Simulation summary

HSE06@PBE gives cesium antimony chloride (Cs₃Sb₂Cl₉) (P3̄m1, No. 164) (lattice fixed to that of Cs₃Sb₂Br₉) a computed smallest direct gap of 3.448 eV. Measurements on unstrained Cs3Sb2Cl9 (orthorhombic beta phase, Pnma) find an optical gap of 2.98 eV (UV-vis diffuse reflectance).
r2SCAN meta-GGA predicts that Na2TaNbO6 (P4/m) has an electron effective mass of 0.45 m_0.